RbC2N3 (Pbcm): calculated and measured properties

Volume
- calculated, PBEsol: 17.6 Å³/atom
- calculated, PET-MAD-S 1.6 (machine-learned potential): 17.98 Å³/atom
- expt.: 18.06 Å³/atom (diffraction)